PET-OMat-S (machine-learned potential) run on rhombohedral Ga3V2As3 in R32, no. 155 finished: formation energy = 0.0 eV/atom
HSE06@PBE run on trigonal GeSi3C4 in P3m1, no. 156, under biaxial strain of +1.5% in the (0001) plane, other dimensions fixed finished: calculated smallest direct gap = 4.297 eV
r2SCAN run on Mo4AlC3 in P63/mmc, -1.5% uniaxial strain along [11-20] finished: lattice constant c = 23.41 Å, density = 7.710 g/cm³, mean distance to the nearest neighbour = 2.203 Å, shortest distance from C to its first shell of neighbours = 2.053 Å, longest distance from C to its first shell of neighbours = 2.231 Å, mean transverse strain = 0.407 %
PBEsol run on tetragonal MgScSe2I in I-4m2, no. 119, at a pressure of 6 GPa (remark: without LO-TO splitting) finished: highest zone-center phonon = 344 cm-1
LDA run on cubic Sr2HfGeO6 in Fm-3m, no. 225 (remark: doubtful: it includes the strain energy of another functional's geometry) finished: formation energy = -3.3 eV/atom
PBEsol run on trigonal Ga2PAs in P3m1, no. 156 finished: calculated band gap = 0.8 eV [expt.: Ga2PAs (alloy, F-43m): band gap 2.0 eV (300 K)]
SCAN run on tetragonal Ti2HfCN2 in I4/mmm, no. 139 finished: calculated band gap = 0.0 eV
SevenNet-l3i5 (machine-learned potential) run on Mg2Hg2S3Se in P3m1 finished: lowest optical phonon at the zone centre (negative if imaginary) = 24.89 cm⁻¹
PBE run on orthorhombic SrFe3Si2 in Imma, no. 74 finished: formation energy = -0.2 eV/atom
rVV10 run on rhombohedral KLaNBr in R3m, no. 160, -0.8% equibiaxial strain in (11-20) finished: calculated band gap = 2.0 eV
revTPSS run on rhombohedral Na2HCl in R-3m, no. 166, +1% equibiaxial strain in (0001) finished: energy relative to the unstrained cell = 0.402 meV/atom, mean in-plane stress, positive in tension = 0.485 GPa
PBEsol run on monoclinic MgZnW2O8 in P2, no. 3, -2% equibiaxial strain in (001) finished: electron effective mass = 2.04 m_e
PBE run on tetragonal manganese nickel nitride in P4/mmm, no. 123 (remark: doubtful: it includes the strain energy of another functional's geometry) finished: formation energy = -0.1 eV/atom
PBEsol run on tetragonal TaVS5 in I4mm, no. 107, at a pressure of 2 GPa finished: density of states within about 0.2 eV of the Fermi level = 0.546 states/eV per atom
PBEsol run on diamond-cubic Ge in Fd-3m finished: shear modulus (Hill average) = 46.45 GPa, Young's modulus (Hill average) = 113.5 GPa, elastic constant C11 = 114.4 GPa, elastic constant C12 = 44.89 GPa, elastic constant C44 = 56.44 GPa, Poisson's ratio (Hill average) = 0.222 [expt.: shear modulus 55 GPa (polycrystal, 298 K), Young's modulus 130 GPa, C11 128.9 GPa (cubic, single crystal), C12 47.9 GPa (single crystal, 293 K, ultrasonic), C44 67.1 GPa (at room temperature, by ultrasonic waves, on a single crystal), Poisson's ratio 0.278 (diamond cubic, 125 to 375 K)]
r2SCAN run on cubic dicobalt phosphide in Fm-3m, no. 225 finished: density of states within about 0.2 eV of the Fermi level = 0.461 states/eV per atom, mean Fermi velocity = 5.552 10⁵ m/s
GW (G₀W₀@PBE) run on antiperovskite Na3OI, +1.2% equibiaxial strain in (001) finished: calculated band gap = 3.1 eV
PBE+D3 run on trigonal Te in P3121, at 1.5 GPa finished: volume = 32 Å³/atom [expt.: Te (P3121) at ambient pressure: volume 33.99 Å³/atom (diffraction)]
rVV10 run on Ga4S3Te3 in C2/m finished: formation energy = -0.3 eV/atom
r2SCAN run on trigonal TaVN2 in P3m1, no. 156, -3% strain along [0001], no Poisson relaxation finished: mean distance to the nearest neighbour = 1.992 Å, shortest distance from V to its first shell of neighbours = 1.911 Å, longest distance from V to its first shell of neighbours = 2.071 Å
rev-vdW-DF2 run on monoclinic AlB2N3 in C2/m, no. 12, at a pressure of 0.5 GPa finished: volume = 10 Å³/atom
MACE-MPA-0 (machine-learned potential) run on tetragonal KBiHf2O6 in P4/mmm, no. 123 finished: elastic constant C44 = 39.85 GPa, Poisson's ratio (Hill average) = 0.328, longitudinal speed of sound in a polycrystal = 5.532 km/s, transverse speed of sound in a polycrystal = 2.797 km/s, elastic Debye temperature = 386.7 K
WC run on orthorhombic FeNiB2 in Amm2, no. 38 finished: density of states within about 0.2 eV of the Fermi level = 0.448 states/eV per atom, mean Fermi velocity = 3.059 10⁵ m/s, spin polarisation near the Fermi level = 6.59 %, largest spin moment on one atom = 0.948 μB
PBEsol+D3(BJ) run on cubic aluminum in Fm-3m, no. 225 finished: volume = 16 Å³/atom [expt.: volume 16.41 Å³/atom (diffraction)]
PBE run on monoclinic lutetium tantalate in P21/c, no. 14 (remark: doubtful) finished: electron effective mass = 1.60 m_e
HSE06 run on SnSb2Te4, two-dimensional crystal, both in-plane lattice constants changed by +2.4% finished: calculated smallest direct gap = 1.025 eV
PBEsol run on Mg3Sn in P63/mmc finished: formation energy = -0.1 eV/atom
PBEsol run on NdLaTe6, two-dimensional crystal finished: magnetic moment = 0.4 μB/atom
r2SCAN run on NiAs-type chromium antimonide finished: magnetic moment = 1.5 μB/atom
MACE-MPA-0 (machine-learned potential) run on trigonal GaAlNSb in P3m1, no. 156 finished: formation energy = -0.4 eV/atom
SevenNet-0 (machine-learned potential) run on CeSb in Fm-3m, -2% biaxial strain in the (001) plane finished: volume = 31 Å³/atom
LDA run on tetragonal silver telluride in I4/mmm, no. 139 (remark: doubtful: it relaxed to a cell whose proportions differ from the given one's by over 8%) finished: volume = 23 Å³/atom [expt.: Ag2Te (P21/c): volume 22.56 Å³/atom (297 K, diffraction)]